Calculated properties

PBEsol gives NaSbTe2 (R-3m) a density ρ of 5.367 g/cc, a mean NN distance of 3.101 Å, a lattice constant a of 4.356 Å, a lattice constant c of 22.59 Å and a ⟨d⟩ from the Na site to its 6 NNs of 3.228 Å. When NaSbTe2 (cubic, Fm-3m) is measured, the density is 5.24 g/cm³ (X-ray density, metastable, quenched).
PBEsol predicts that Ba10N5ClBr4 (R-3m) has a cell volume per atom of 28.1 Å^3/atom.
PBEsol gives MoCu (P4/mmm) a cell volume per atom of 13.3 Å^3/atom.
SCAN predicts that Mo2CoNiSi8 (P2/m) has a cell volume per atom of 14.1 Å^3/atom.
GW (G0W0@PBE) predicts that NaCl-type cesium bromide has a calculated minimum direct band gap of 6.797 eV. Measurements on CsBr (CsCl type, Pm-3m) find a band gap of 7.3 eV (mostly low-temperature values).
PBEsol gives molybdenum diselenide (Pa-3) (under 3 GPa pressure) a cell volume per atom of 19.3 Å^3/atom.
PBE predicts that GeBi2SeTe3 (Imm2) has a density ρ of 6.560 g/cc, a mean NN distance of 2.842 Å, a lattice constant a of 6.064 Å, a b-axis lattice constant of 6.225 Å, a lattice constant c of 12.77 Å and a mean distance between the Bi site and its first-shell neighbors of 3.084 Å.
PBEsol gives Na2HCl (R-3m) a calculated minimum direct band gap of 3.980 eV.
PBE gives HgZnS2 (P-6m2) (remark: doubtful: the gap is so narrow that the bands may be crossed or inverted) a calculated minimum direct band gap of 0.110 eV.
r2SCAN gives TaMoNbWN4 (Pmm2) ([100]–[010] shear strain: +4.5%) a density of electronic states g(E) within roughly 0.2 eV on either side of the Fermi level of 0.380 states/eV per atom, an energy relative to the unstrained structure of 11.52 meV atom⁻¹ and a shearing stress of 7.804 GPa.
PBE+U predicts that YV3ZnO8 (Cc) has a cell volume per atom of 12.2 Å^3/atom.
PBE gives Zn7S3Se2Te2 (Imm2) a density ρ of 4.871 g/cc, a mean NN distance of 2.431 Å, a lattice constant a of 4.060 Å, a b-axis lattice constant of 28.47 Å, a lattice constant c of 5.703 Å and a ⟨d⟩ from the Zn site to its 4 NNs of 2.487 Å.
PBEsol predicts that In2Al3NP4 (R3m) has a ΔHf of -0.33 eV per atom.
r2SCAN gives InGaP2 (P-4m2) (at the lattice parameters of InAlP2) a mean NN distance of 2.443 Å and a ⟨d⟩ from the Ga site to its 4 NNs of 2.395 Å.
PET-OMAD-S+D3(BJ) (machine-learned potential) predicts that Hf3TiS8 (P2/m) has a cell volume per atom of 19.4 Å^3/atom.
MS2 gives rhombohedral antimony (R-3m) (remark: doubtful) a density of electronic states g(E) within roughly 0.2 eV on either side of the Fermi level of 0.090 states/eV per atom.
PET-OMat-S (machine-learned potential) predicts that Ta3Si4As2 (C222) has a lowest optical phonon frequency at Γ (imaginary shown as negative) of 98.33 cm⁻¹.
PBE+D3(BJ) gives SnPtS4 (C2/m) (under 3 GPa pressure) a density ρ of 6.499 g/cc, a mean NN distance of 2.350 Å and a ⟨d⟩ from the Sn site to its 6 NNs of 2.664 Å.
BLYP predicts that PtCo2NiB2 (Cm) (at the lattice parameters of MnCo2NiB2) has a density of electronic states g(E) within roughly 0.2 eV on either side of the Fermi level of 0.694 states/eV per atom, a spin polarization around the Fermi energy of 4.58 % and a largest atomic spin magnetic moment of 0.511 Bohr magnetons.
PBEsol gives L12 yttrium trialuminide a cell volume per atom of 18.8 Å^3/atom.
PBE gives HoNiSn4 (Cmmm) (remark: 4f levels left out) a calculated Eg sampled on the k-grid (possibly larger than the full-zone gap, set to 0 when less than 0.1 eV) of 0.00 eV.
PBE gives a two-dimensional crystal of In2GaSb3Se9 (remark: doubtful) an E_vac − E_VBM of 5.17 eV.
PBE predicts that GeSi2O6 (C2) (biaxially strained by +1.5% in the (010) plane, cell otherwise fixed) has an energy relative to the unstrained structure of 1.708 meV atom⁻¹ and an average in-plane stress (σxx + σyy)/2 (tensile > 0) of 1.543 GPa.
PET-OMat-S (machine-learned potential) gives InGaSeTe (Ima2) (biaxial ε∥ = -1.2%, (001) plane) a cell volume per atom of 29.3 Å^3/atom.
Stillinger-Weber (force field) gives HgZnSe2 (P63mc) (P3m1 order with 50% unlike pairs) a cell volume per atom of 25.3 Å^3/atom.
r2SCAN predicts that marcasite ruthenium diphosphide (uniaxial [100] strain of +2%) has a lattice constant a of 5.213 Å, a b-axis lattice constant of 5.876 Å, a lattice constant c of 2.877 Å, a density ρ of 6.144 g/cc, a mean NN distance of 2.288 Å and a minimum first-shell coordination distance d_min of Ru of 2.360 Å. Experiment gives RuP2 (Pnnm) a = 5.117, b = 5.891, c = 2.871 Å (diffraction, on the paper's own axes). Experiment gives unstrained RuP2 (loellingite, Pnnm) a density of 6.26 g/cm³ (298 K).
LDA gives PbGe (F-43m) a cell volume per atom of 31.3 Å^3/atom.
optB88-vdW predicts that Sr2PdAu3Ge4 (I212121) has a density of electronic states g(E) within roughly 0.4 eV on either side of the Fermi level of 0.400 states/eV per atom.
MACE-MPA-0 (machine-learned potential) gives YNb (Cm) (remark: doubtful: it relaxed to a cell whose proportions differ from the given one's by over 8%) a cell volume per atom of 24.7 Å^3/atom.
PBE gives rock-salt CrN (Fm-3m) (remark: not the ground state; doubtful) a density of electronic states g(E) within roughly 0.2 eV on either side of the Fermi level of 0.974 states/eV per atom, an arithmetic mean of the Voigt and Reuss shear moduli of 117.1 GPa, an E_Hill of 298.2 GPa, an elastic tensor component C12 of 130.3 GPa, an elastic tensor component C44 of 107.2 GPa and an isotropic Poisson ratio (VRH) of 0.273. Measurements on CrN (Fm-3m) find a Young's modulus of 400 GPa (298 K). Measurements on CrN (Fm-3m) find a Poisson's ratio of 0.22 (film).
LDA gives L12 PtNi3 (under 8 GPa pressure) a cell volume per atom of 11.0 Å^3/atom.
HSE06 gives a sheet of VSeTe a calculated bandgap energy of 0.41 eV.